DFT results

With HSE06@PBE, we obtain for indium monotelluride [P63/mmc, hexagonal] (+1.6% uniaxial strain along [11-20], other dimensions held) a calculated electronic band gap of 0.64 eV. When InTe (P63/mmc) is measured, the band gap is 2.1 eV (film, 1 layer, scanning tunnelling spectroscopy).
With GGA-PBE, we obtain for Co4Pd8PbSb3 [Pmm2] a calculated lowest unoccupied minus highest occupied band energy on the Brillouin-zone sampling grid (can exceed the band gap, 0 if smaller than 0.1 eV) of 0.00 eV.
Calculations on B6N5P [R32, rhombohedral] with GFN1-xTB (tight binding) yield a CBM effective mass of 1.45 m₀.
With GGA-PBEsol, we obtain for PbSrHfTiO6 [Pmm2, orthorhombic] (remark: without LO-TO splitting) a maximum zone-center phonon frequency (no LO-TO splitting) of 794 cm⁻¹.
With GGA-PBE, we obtain for NiCuZn2 [Pmmm, orthorhombic] (-1.2% biaxial strain in the (010) plane) a lowest Γ-point phonon frequency excluding acoustic modes (imaginary reported as negative) of 121.7 cm⁻¹.
Calculations on zirconium monogermanide [Cmcm, orthorhombic] with GGA-PBEsol yield a crystal density of 6.540 g/cc, a ⟨d_NN⟩ of 2.756 Å, an a of 3.767 Å, a b lattice parameter of 6.496 Å, a cell length c of 6.800 Å and an average nearest-neighbor distance at the 10-coordinate Zr site of 3.085 Å.
With GW (G₀W₀@PBE), we obtain for Hg3S2Te [C2, monoclinic] a calculated E_g^dir of 1.192 eV.
With GGA-PBEsol, we obtain for Pb2HgCl6 [I4/mmm, tetragonal] a volume per atom of 26.7 A^3/atom.
Calculations on TiMoS3Se [P3m1, trigonal] with GFN1-xTB (tight binding) (remark: doubtful: it relaxed to a cell whose proportions differ from the given one's by over 8%) yield a calculated electronic band gap of 0.08 eV.
With GGA-PBE, we obtain for InSbO2Te2 [Cmmm] a crystal density of 6.191 g/cc, a ⟨d_NN⟩ of 2.454 Å, an a of 6.969 Å, a b lattice parameter of 12.47 Å, a cell length c of 3.233 Å and an average nearest-neighbor distance at the 2-coordinate Te site of 3.190 Å.
With WC, we obtain for Au2Bi [P63/mmc, hexagonal] (at 1 GPa) a DOS within ~0.2 eV of E_F of 0.365 states/eV per atom.
With PBE+D3(BJ), we obtain for 2H-tin disulfide (at 3 GPa) a static k value of 16.9. Experiment gives SnS2 (P-3m1) at ambient pressure a static permittivity of 17.8 (in the basal plane, infrared reflectivity).
With DFT-LDA, we obtain for ScInAlN3 [P3m1, trigonal] a CBM effective mass of 0.53 m₀.
With GFN1-xTB (tight binding), we obtain for In4GaP2As3 [R3m] (+1% biaxial strain in the (11-20) plane, other dimensions held) a strain-induced change in total energy of 2.199 meV atom⁻¹ and an average in-plane stress (tensile positive) of 1.311 GPa.
With r²SCAN, we obtain for SrBiSbO6 [P312, trigonal] (at 20 GPa) a directionally averaged hole effective mass (harmonic mean) of 2.789 m₀.
Calculations on Ag6MnV2F18 [P-1] with PBE+U yield a net spin moment of 0.18 μB per atom.
Calculations on CaZn2Te3 [P3m1, trigonal] (at 2 GPa) with GGA-PBE yield an a of 4.401 Å, a cell length c of 11.46 Å, a crystal density of 4.784 g/cc, a ⟨d_NN⟩ of 2.691 Å and an average nearest-neighbor distance at the 4-coordinate Ca site of 2.967 Å.
With GGA-PBE, we obtain for CdZnSSe [P3m1] (at 2 GPa) (remark: without LO-TO splitting) a maximum zone-center phonon frequency (no LO-TO splitting) of 316 cm⁻¹.
Calculations on TaV6N7 [R-3] with MACE-MPA-0 (machine-learned potential) (remark: without LO-TO splitting) yield a maximum zone-center phonon frequency (no LO-TO splitting) of 547 cm⁻¹.
Calculations on monoclinic calcium carbide-II with r²SCAN yield a crystal density of 2.196 g/cc, a ⟨d_NN⟩ of 1.692 Å, an a of 6.606 Å, a b lattice parameter of 4.173 Å, a cell length c of 7.342 Å and an angle β between the conventional lattice vectors a and c of 106.7 °. When it is measured, the density is 2.17 g/cm³ (II, X-ray density) and a = 6.6, b = 4.19, c = 7.31 Å (83 K, on the paper's own axes).
Calculations on CdHg2S3 [Cm, monoclinic] with GGA-PBEsol yield an average nearest-neighbor distance at the 4-coordinate S site of 2.542 Å.
Calculations on GeSi3 [C2/m] (at 3 GPa) with r²SCAN yield a lowest Γ-point phonon frequency excluding acoustic modes (imaginary reported as negative) of 96.55 cm⁻¹.
With rev-vdW-DF2, we obtain for orthorhombic lanthanum dititanate [Cmc21, orthorhombic] (-2.25% biaxial strain in the (001) plane) a directionally averaged hole effective mass (harmonic mean) of 2.448 m₀, a strain-induced change in total energy of 10.43 meV atom⁻¹ and an average in-plane stress (tensile positive) of -5.891 GPa.
With rVV10, we obtain for SnPtTe4 [P-3m1, trigonal] a formation energy from the elements of -0.23 eV atom⁻¹.